{"compound": "cubic perovskite BaNbO3", "space_group": "Pm-3m", "method": "DFT-LDA", "Poisson's ratio from the Hill-averaged bulk and shear moduli": 0.288, "polycrystalline P-wave velocity [km/s]": 6.947, "S-wave velocity of the polycrystalline material [km/s]": 3.787, "Debye temperature (elastic) [K]": 528.3}
{"compound": "zinc-blende GaN", "space_group": "F-43m", "measured": "Knoop hardness 1830 kgf/mm² (zincblende); GaN (P63mc): Poisson's ratio 0.183 (298 K), longitudinal speed of sound 7.799 km/s (single crystal, average of measured single-crystal elastic constants), transverse speed of sound 4.444 km/s (single crystal, average of measured single-crystal elastic constants), Debye temperature 653 K (single crystal, from elastic constants, average of measured single-crystal elastic constants)", "method": "r²SCAN", "Poisson's ratio from the Hill-averaged bulk and shear moduli": 0.259, "Vickers hardness (empirical model) [GPa]": 16.88, "polycrystalline P-wave velocity [km/s]": 7.524, "S-wave velocity of the polycrystalline material [km/s]": 4.288, "Debye temperature (elastic) [K]": 629.8}
{"compound": "double perovskite TaScBa2O6", "space_group": "Fm-3m, cubic", "method": "r²SCAN", "Poisson's ratio from the Hill-averaged bulk and shear moduli": 0.240, "polycrystalline P-wave velocity [km/s]": 6.529, "S-wave velocity of the polycrystalline material [km/s]": 3.817, "Debye temperature (elastic) [K]": 522.6}
{"compound": "InNbHf2", "space_group": "P4/mmm, tetragonal", "method": "GGA-PBEsol", "Poisson's ratio from the Hill-averaged bulk and shear moduli": 0.320, "polycrystalline P-wave velocity [km/s]": 3.976, "S-wave velocity of the polycrystalline material [km/s]": 2.044, "Debye temperature (elastic) [K]": 250.1}
{"compound": "Cu2WTa", "space_group": "Pm, monoclinic", "method": "GGA-PBEsol", "Poisson's ratio from the Hill-averaged bulk and shear moduli": 0.394, "polycrystalline P-wave velocity [km/s]": 4.406, "S-wave velocity of the polycrystalline material [km/s]": 1.846, "Debye temperature (elastic) [K]": 257.9}
{"compound": "K2S", "space_group": "Fm-3m, cubic", "method": "DFT-LDA", "Poisson's ratio from the Hill-averaged bulk and shear moduli": 0.305, "polycrystalline P-wave velocity [km/s]": 4.384, "S-wave velocity of the polycrystalline material [km/s]": 2.324, "Debye temperature (elastic) [K]": 245.8}
{"compound": "TaZrBa2O6", "space_group": "Fm-3m, cubic", "method": "GGA-PBEsol", "Poisson's ratio from the Hill-averaged bulk and shear moduli": 0.279, "polycrystalline P-wave velocity [km/s]": 6.279, "S-wave velocity of the polycrystalline material [km/s]": 3.474, "Debye temperature (elastic) [K]": 477.6}
{"compound": "TaAlPb2O6", "space_group": "Fm-3m, cubic", "method": "DFT-LDA", "Poisson's ratio from the Hill-averaged bulk and shear moduli": 0.280, "polycrystalline P-wave velocity [km/s]": 5.791, "S-wave velocity of the polycrystalline material [km/s]": 3.200, "Debye temperature (elastic) [K]": 467.9}
{"compound": "Cu4PtNb", "space_group": "F-43m, cubic", "method": "GGA-PBEsol", "Poisson's ratio from the Hill-averaged bulk and shear moduli": 0.305, "polycrystalline P-wave velocity [km/s]": 5.362, "S-wave velocity of the polycrystalline material [km/s]": 2.839, "Debye temperature (elastic) [K]": 405.2}
{"compound": "Co3VSe4", "space_group": "P-43m, cubic", "method": "DFT-LDA", "Poisson's ratio from the Hill-averaged bulk and shear moduli": 0.343, "polycrystalline P-wave velocity [km/s]": 3.871, "S-wave velocity of the polycrystalline material [km/s]": 1.891, "Debye temperature (elastic) [K]": 243.1}
{"compound": "ScNa3O3", "space_group": "Pm-3m, cubic", "method": "GGA-PBEsol", "Poisson's ratio from the Hill-averaged bulk and shear moduli": 0.229, "polycrystalline P-wave velocity [km/s]": 7.827, "S-wave velocity of the polycrystalline material [km/s]": 4.639, "Debye temperature (elastic) [K]": 656.1}
{"compound": "Sr2YAuO6", "space_group": "Fm-3m", "method": "GGA-PBEsol", "Poisson's ratio from the Hill-averaged bulk and shear moduli": 0.314, "polycrystalline P-wave velocity [km/s]": 5.854, "S-wave velocity of the polycrystalline material [km/s]": 3.050, "Debye temperature (elastic) [K]": 423.0}